{"compound": "InCuBa2", "space_group": "Fm-3m", "method": "DFT (r2SCAN)", "remark": "without LO-TO splitting", "highest zone-center phonon [cm⁻¹]": 94}
{"compound": "LiO (lithium peroxide)", "space_group": "P4_2/mnm", "system": "at 3 gigapascals", "method": "r2SCAN-L", "calculated band gap [eV]": 3.29, "experimental value": "LiO (P63/mmc) at ambient pressure: optical gap = 3.0 eV (powder, 295 K, UV/Vis diffuse reflectance)"}
{"compound": "BeZn3S2Se2", "space_group": "Cmm2", "system": "-0.5% biaxial strain in the (001) plane", "method": "hybrid DFT (HSE06)", "calculated smallest direct gap [eV]": 3.276}
{"compound": "CsHS (cesium hydrosulfide)", "space_group": "P2_1/m", "method": "DFT-PBEsol", "formation energy [eV per atom]": -0.82, "experimental value": "CsHS (Pm-3m): formation enthalpy = -263.2 kJ/mol, or -0.9093 eV/atom"}
{"compound": "In4AlAs2Bi3", "space_group": "Imm2", "method": "DFT (LDA)", "formation energy [eV per atom]": -0.06}
{"compound": "Sr2IBr3", "space_group": "P-4m2", "method": "TASK", "calculated smallest direct gap [eV]": 5.987}
{"compound": "Mg5SSe4", "space_group": "Immm", "system": "at 2 gigapascals", "method": "DFT-PBEsol", "remark": "without LO-TO splitting", "highest zone-center phonon [cm⁻¹]": 322}
{"compound": "CoMnTe", "space_group": "F-43m", "method": "DFT-PBEsol", "magnetic moment [μB per atom]": 1.33}
{"compound": "Cs2ZrCl6 (cesium zirconium chloride)", "space_group": "P-3m1", "system": "uniaxially strained by +1.5% along [1-100]", "method": "HSE12+SOC", "lowest optical phonon at the zone centre (negative if imaginary) [cm⁻¹]": 34.84}
{"compound": "AgAuY2", "space_group": "Fm-3m", "method": "WC", "volume [Å³ per atom]": 22.6}
{"compound": "LuSi2TaO8", "space_group": "I-4", "method": "DFT (r2SCAN)", "calculated band gap [eV]": 3.91}
{"compound": "SrMnRhAs2", "space_group": "F222", "method": "DFT-PBEsol", "bulk modulus [GPa]": 75}
{"compound": "MgZn2Sc2O6", "space_group": "R3m", "method": "TASK", "calculated band gap [eV]": 3.66}
{"compound": "ThCs2I4Br2", "space_group": "C2/m", "method": "PET-OMat-S (machine-learned potential)", "highest zone-centre vibration of the computed cell [cm⁻¹]": 184.3, "energy of mixing from Cs2ThI6 and Cs2ThBr6 in the P-3m1 structure [meV/atom]": -1.016}
{"compound": "VRuTaO6", "space_group": "P42nm", "method": "MACE-MPA-0 (machine-learned potential)", "lowest optical phonon at the zone centre (negative if imaginary) [cm⁻¹]": 76.35}
{"compound": "Al5P2As2Sb", "space_group": "R3m", "method": "DFT (r2SCAN)", "lowest optical phonon at the zone centre (negative if imaginary) [cm⁻¹]": 48.60}
{"compound": "LiCdP", "space_group": "P63mc", "method": "PET-OMAD-S (machine-learned potential)", "lowest optical phonon at the zone centre (negative if imaginary) [cm⁻¹]": 64.01}
{"compound": "AlAuTa2", "space_group": "I4/mmm", "method": "DFT (r2SCAN)", "volume [Å³ per atom]": 16.8}
{"compound": "Ti3C2N", "space_group": "P-3m1", "system": "at the lattice parameters of Zr3C2N", "method": "DFT-PBEsol", "density of states within about 0.2 eV of the Fermi level [states/eV per atom]": 0.305, "Drude plasma energy (mean over directions) [eV]": 4.064, "Drude plasma energy (in the basal plane) [eV]": 4.431, "Drude plasma energy (along c) [eV]": 3.207, "resistivity times mean free path, ρλ (mean over directions) [10⁻¹⁶ Ω m²]": 15.45, "resistivity times mean free path, ρλ (in the basal plane) [10⁻¹⁶ Ω m²]": 13.05}
{"compound": "AgHfSc4", "space_group": "P4/mmm", "method": "PET-OMat-S (machine-learned potential)", "shear modulus (Hill average) [GPa]": 27.18, "Young's modulus (Hill average) [GPa]": 71.56, "elastic constant C11 [GPa]": 99.24, "elastic constant C12 [GPa]": 38.92, "elastic constant C13 [GPa]": 55.60, "elastic constant C33 [GPa]": 86.06}
{"compound": "Zn3CdS4", "space_group": "R3m", "system": "at 3 gigapascals", "method": "hybrid DFT (HSE06)", "calculated band gap [eV]": 2.80, "experimental value": "Cd0.25Zn0.75S (alloy, P63mc): band gap = 3.2 eV (film, optical absorption)"}
{"compound": "AuNb6Ta", "space_group": "Pm-3", "method": "DFT-PBEsol", "remark": "doubtful", "phonon-limited resistivity at 300 K [μΩ cm]": 127.7}
{"compound": "IrNiCuAl3", "space_group": "P4mm", "method": "hybrid DFT (HSE06)", "volume [Å³ per atom]": 12.7}
{"compound": "hcp cobalt", "space_group": "P6_3/mmc", "system": "uniaxially strained by +2% along [1-100]", "method": "DFT-PBEsol", "lattice constant a [Å]": 2.490, "lattice constant c [Å]": 3.953, "density [g/cm³]": 9.348, "mean distance to the nearest neighbour [Å]": 2.435, "shortest distance from Co to its first shell of neighbours [Å]": 2.435, "longest distance from Co to its first shell of neighbours [Å]": 2.490, "experimental value": "unstrained Co (hcp, P63/mmc): a = 2.507, c = 4.07 Å (298 K, average of several determinations); unstrained Co (hexagonal, P63/mmc): density = 8.83 g/cm³"}
{"compound": "Sn3Mg2", "space_group": "R-3m", "method": "DFT-PBEsol", "formation energy [eV per atom]": -0.10}
{"compound": "H5NI2", "space_group": "Imm2", "method": "DFT (LDA)", "calculated band gap [eV]": 3.37}
{"compound": "TaZr2TiN4", "space_group": "Pmm2", "method": "DFT (r2SCAN)", "formation energy [eV per atom]": -1.69}
{"compound": "Mo5Al", "space_group": "Cmmm", "method": "DFT (r2SCAN)", "lowest optical phonon at the zone centre (negative if imaginary) [cm⁻¹]": 154.5}
{"compound": "half-Heusler SnIrNb", "system": "-0.8% (001) biaxial strain", "method": "PBEsol on HSE06 bands + spin-orbit coupling", "hole mobility at 300 K (mean over directions) [cm²/(V s)]": 85.48, "hole mobility at 300 K (in the strained plane, on average) [cm²/(V s)]": 80.99, "hole mobility at 300 K (normal to the strained plane) [cm²/(V s)]": 94.45}
{"compound": "ZnRa2SeO6", "space_group": "Fm-3m", "method": "PET-MAD-S 1.6 (machine-learned potential)", "remark": "without LO-TO splitting", "highest zone-center phonon [cm⁻¹]": 573}
{"compound": "Pb3SnGe2Si2", "space_group": "C2", "method": "PET-OMAD-S (machine-learned potential)", "shear modulus (Hill average) [GPa]": 18.94, "Young's modulus (Hill average) [GPa]": 49.96, "highest zone-centre vibration of the computed cell [cm⁻¹]": 336.0, "energy of mixing from Sn2GeSi and Pb2GeSi in the I212121 structure [meV/atom]": -0.806, "Poisson's ratio (Hill average)": 0.319, "longitudinal speed of sound in a polycrystal [km/s]": 3.276}
{"compound": "Na2K2SiO4", "space_group": "C2/m", "method": "DFT (r2SCAN)", "formation energy [eV per atom]": -1.70}